We ran GGA-PBE on LiCrAsBr (space group P3m1, #156) (on the lattice of LiCrAsI) and found that its average nearest-neighbor distance ⟨d<sub>NN</sub>⟩ is 2.671 Å and its average Br-site bond length (6 nearest neighbors) is 2.975 Å.

When Sc<sub>4</sub>AlGaN<sub>6</sub> (space group C2/m, #12) is calculated with SevenNet-l3i5 (machine-learned potential) (remark: without LO-TO splitting), the ω<sub>max</sub>(Γ) is 714 cm^-1.

Experiment gives unstrained Y2Si2O7 (C2/m) a volume of 12.92 Å³/atom (280 K, diffraction). When thortveitite-type Y<sub>2</sub>Si<sub>2</sub>O<sub>7</sub> (-0.75% biaxial strain in the (100) plane) is calculated with GGA-PBEsol, the V/N is 13 Å^3/atom.

We ran GGA-PBE on FePt<sub>2</sub>Ni<sub>9</sub> (space group P4/mmm, #123) (+1% biaxial strain in the (110) plane) and found that its net magnetic moment μ is 0.8 μ_B/atom.

We ran r²SCAN on LaZn2 (space group Imma) and found that its distance from Zn to its farthest first-shell neighbor is 2.823 Å.

We ran PET-OMAD-S (machine-learned potential) on ordered ZnS<sub>0.8</sub>Se<sub>0.2</sub> (space group R3m, #160) (remark: without LO-TO splitting) and found that its ω<sub>max</sub>(Γ) is 337 cm^-1.

We ran PBE+D3(BJ) on GeSb<sub>2</sub>Se<sub>2</sub>Te<sub>2</sub> (space group R-3m, #166) (at 4 GPa) and found that its electronic DOS in a window of about ±0.2 eV centered on the Fermi energy is 0.438 states/eV per atom.

We ran PET-OMAD-S (machine-learned potential) on GaAlInB<sub>5</sub>N<sub>8</sub> (space group Pm, #6) (-2.25% biaxial strain in the (001) plane, other dimensions held) and found that its energy relative to the unstrained structure is 15.30 meV per atom and its mean in-plane stress (negative in compression) is -14.15 GPa.

We ran r²SCAN on hexagonal YAlO3 (space group P63/mmc) and found that its energy relative to the Pnma phase is 113.1 meV per atom.

Experiment gives ZnO (P63mc) a hole mass of 0.59 m_e (overall value). When rock-salt ZnO is calculated with r²SCAN (remark: doubtful), the hole eff. mass (directional harmonic avg.) is 0.787 m₀.

As measured, unstrained Bi2Te3 (R-3m) has a volume of 33.95 Å³/atom (diffraction). We ran PET-OMAD-S+D3(BJ) (machine-learned potential) on Bi<sub>2</sub>Te<sub>3</sub> (space group R-3m, #166) (-0.75% biaxial strain in the (0001) plane) and found that its V/N is 31 Å^3/atom.

We ran HSE06 on a freestanding sheet of SrSn<sub>3</sub>O<sub>4</sub> (remark: doubtful) and found that its electron affinity χ is 3.6 eV.

We ran r²SCAN on BiGaO<sub>3</sub> (space group Pm-3m, #221) and found that its V/N is 12 Å^3/atom.

As measured, unstrained BaI2 (Pnma) has a volume of 42.18 Å³/atom (diffraction). We ran r²SCAN on orthorhombic BaI<sub>2</sub> (+4.5% biaxial strain in the (001) plane) and found that its V/N is 46 Å^3/atom.

When CoCl<sub>2</sub> (space group P-3m1, #164) is calculated with rev-vdW-DF2, the isotropic shear modulus μ (Hill approximation) is 11.15 GPa, the E<sub>Hill</sub> is 29.33 GPa, the elastic stiffness constant C<sub>11</sub> is 61.97 GPa, the elastic stiffness constant C<sub>12</sub> is 31.77 GPa, the elastic stiffness constant C<sub>13</sub> is 11.08 GPa and the elastic stiffness constant C<sub>33</sub> is 30.93 GPa.

When Co<sub>9</sub>Cu<sub>5</sub> (space group P3m1, #156) (-1.6% biaxial strain in the (0001) plane) is calculated with GGA-PBEsol, the V/N is 10 Å^3/atom.

When LiSc<sub>2</sub>Pt (space group Fm-3m, #225) is calculated with LDA, the electronic DOS in a window of about ±0.2 eV centered on the Fermi energy is 0.743 states/eV per atom and the average band velocity magnitude at E<sub>F</sub> is 2.282 10⁵ m/s.

In the lab, Mg0.5Zn0.5O (alloy, P63mc) shows a band gap of 4.5 eV (film). When ordered Mg<sub>0.5</sub>Zn<sub>0.5</sub>O (space group R-3m, #166) is calculated with LDA, the computed minimum direct band gap is 2.136 eV.

When Mg2AsBr (space group R3m) is calculated with vdW-DF-cx, the V/N is 29 Å^3/atom.

When CdMnSe<sub>2</sub> (space group Cm, #8) (+2.25% uniaxial strain along [001]) is calculated with PBE0, the computed bandgap is 2.8 eV.

When BiSbS<sub>3</sub> (space group C2, #5) (+3% biaxial strain in the (001) plane) is calculated with GGA-PBEsol, the distance from Bi to its farthest first-shell neighbor is 2.907 Å and the relative change in the (001) interplanar spacing is -0.602 %.

When ordered Hf<sub>0.5</sub>Ti<sub>0.5</sub>Si<sub>0.5</sub>Ge<sub>0.5</sub> (space group Pm, #6) (-3% biaxial strain in the (001) plane) is calculated with MACE-MPA-0 (machine-learned potential), the energy relative to the unstrained structure is 24.32 meV per atom and the mean in-plane stress (negative in compression) is -7.817 GPa.

When ordered GaP<sub>0.875</sub>As<sub>0.125</sub> (space group F-43m, #216) (+2.25% biaxial strain in the (111) plane, other dimensions held) is calculated with HSE06@PBE, the computed minimum direct band gap is 1.716 eV.

When In4Ga3PAs6 (space group R3m) (-1% uniaxial strain along [0001]) is calculated with GGA-PBEsol, the V/N is 26 Å^3/atom.